{"formula": "orthorhombic zirconium titanate (ZrTiO4)", "sg": "P2_12_12", "case": "-1.5% (010) biaxial strain, out-of-plane dimension fixed", "xc": "rigid-ion Morse (force field)", "ΔE vs. the undeformed cell [meV per atom]": 9.367, "mean in-plane normal stress in the tension-positive convention [GPa]": -8.958}
{"formula": "Co2PdNi4", "sg": "R-3m", "xc": "GGA-PBE", "average volume per atom [Å3/atom]": 11.7}
{"formula": "Sn3S4Se2", "case": "freestanding sheet, uniaxial ΔL/L0 = +0.75% along the in-plane direction orthogonal to a shortest lattice vector", "xc": "PBE+D3", "conduction-band effective mass [m₀]": 0.35}
{"formula": "W2MoS3Se3", "case": "freestanding sheet", "xc": "GFN1-xTB (tight binding)", "conduction-band effective mass [m₀]": 0.56}
{"formula": "orthorhombic SnSiO4", "sg": "C222_1", "xc": "MACE-MPA-0 (machine-learned potential)", "isotropic shear modulus μ (Hill approximation) [GPa]": 19.84, "Hill Young's modulus EH [GPa]": 44.30, "highest zone-center phonon frequency of the computed cell [cm^-1]": 990.0, "Poisson's ratio (Voigt–Reuss–Hill average)": 0.116, "isotropic aggregate VP [km s⁻¹]": 3.748, "polycrystalline transverse sound velocity [km s⁻¹]": 2.469}
{"formula": "beta′-MgAg", "case": "biaxially strained by +1.5% in the (111) plane", "xc": "vdW-DF-C09", "lowest zone-center optical phonon frequency (negative if imaginary) [cm^-1]": 197.1}
{"formula": "cubic Sr2ZnMoO6", "sg": "Fm-3m", "case": "-3% (110) biaxial strain, out-of-plane dimension fixed", "xc": "HSE06@PBE", "calculated min. direct gap [eV]": 4.198}
{"formula": "trigonal HfSiC2", "sg": "P3m1", "xc": "GW (G₀W₀@PBE)", "calculated E_gap [eV]": 1.58}
{"formula": "orthorhombic AlB3N4", "sg": "Imm2", "xc": "PBE+D3(BJ)", "average volume per atom [Å3/atom]": 10.3}
{"formula": "Pb2ZrHfO6", "sg": "Pmm2", "xc": "GGA-PBE", "remark": "doubtful", "direction-averaged hole mass mh (harmonic mean) [m₀]": 0.557}
{"formula": "trigonal CdZrCSe", "sg": "P3m1", "case": "+2% strain along [0001], no Poisson relaxation", "xc": "PBE+D2", "ΔE vs. the undeformed cell [meV per atom]": 1.756, "longitudinal stress in uniaxial tension (+) or compression (−) [GPa]": 1.218}
{"formula": "HfSi3O8", "sg": "P2/m", "xc": "r²SCAN", "calculated E_gap [eV]": 2.35}
{"formula": "RuCoNi2Si8", "sg": "Cmmm", "case": "+2.25% biaxial strain in the (001) plane", "xc": "PET-OMat-S (machine-learned potential)", "average volume per atom [Å3/atom]": 13.9}
{"formula": "hexagonal HfV", "sg": "P-6m2", "case": "at 5 GPa", "xc": "AM05", "average DOS within approximately ±0.2 eV of the Fermi level [states/eV per atom]": 1.422, "⟨vF⟩ [10⁵ m/s]": 2.391, "spin polarization near the Fermi level [%]": 36.23, "maximum site-projected spin moment [μB]": 0.859}
{"formula": "tetragonal SnGeSeTe", "sg": "P4/mmm", "xc": "PET-OMat-S (machine-learned potential)", "ΔHf [eV per atom]": -0.18}
{"formula": "trigonal ScAlN2", "sg": "P3m1", "xc": "GW (G₀W₀@PBE)", "calculated E_gap [eV]": 3.93}
{"formula": "monoclinic Y2Sc2AlInSb6", "sg": "P2/m", "xc": "HSE", "calculated E_gap [eV]": 0.00}
{"formula": "hexagonal SrScCu10", "sg": "P6/mmm", "xc": "RPBE", "average volume per atom [Å3/atom]": 15.8}
{"formula": "rhombohedral Hf3ZrCN3", "sg": "R3m", "case": "-0.5% uniaxial deformation along [0001]", "xc": "GGA-PBE", "average DOS within approximately ±0.2 eV of the Fermi level [states/eV per atom]": 0.290, "ΔE vs. the undeformed cell [meV per atom]": 0.389, "longitudinal stress in uniaxial tension (+) or compression (−) [GPa]": -1.849}
{"formula": "GaAlN2", "sg": "P3m1", "case": "-1% uniaxial strain along [1-100]", "xc": "GGA-PBEsol", "average volume per atom [Å3/atom]": 10.9}
{"formula": "orthorhombic yttrium orthoniobate (YNbO4)", "sg": "Cmmm", "xc": "LAK", "calculated min. direct gap [eV]": 2.862, "experiment": "YNbO4 (C2/c): band gap = 4.1 eV (powder, absorption edge and luminescence excitation)"}
{"formula": "Al3B5P8", "sg": "Pmm2", "xc": "PET-MAD-S 1.6 (machine-learned potential)", "remark": "doubtful: it includes the strain energy of another functional's geometry", "ΔHf [eV per atom]": 0.10}
{"formula": "trigonal Sc3Ga2AlN6", "sg": "P3m1", "case": "biaxially strained by +3% in the (0001) plane", "xc": "HSE", "calculated E_gap [eV]": 3.25}
{"formula": "orthorhombic SnGeSe2", "sg": "Pmc2_1", "xc": "rev-vdW-DF2", "direction-averaged hole mass mh (harmonic mean) [m₀]": 0.356}